DFT results

Calculations on CuAg5GaSn in Amm2, No. 38 with PBEsol yield a volume of 16.6 Å³/atom.

With PBEsol, we obtain for Li2TaNbO6 in R3, No. 146 a volume of 10.5 Å³/atom.

With SevenNet-0 (machine-learned potential), we obtain for YSc4AlGaN7 in Cm, No. 8 a volume of 11.4 Å³/atom.

Calculations on SnGe2CSi8 in P1, No. 1 with PBEsol yield a volume of 19.3 Å³/atom.

Calculations on cubic ZrOS with SevenNet-0+D3(BJ) (machine-learned potential) yield a volume of 15.6 Å³/atom. Experimentally, ZrOS (P213) has a volume of 15.40 Å³/atom (diffraction).

Calculations on FeCoNiPt in Imm2, No. 44 with EAM (force field) yield a volume of 11.8 Å³/atom.

With PBEsol, we obtain for 2H-ScCuO2 in P63/mmc a volume of 12.5 Å³/atom. In experiments on it, the volume is 12.79 Å³/atom (250 K, diffraction).

Calculations on 1T-HfSe2 with PET-OMAD-S+D3(BJ) (machine-learned potential) yield a volume of 22.5 Å³/atom.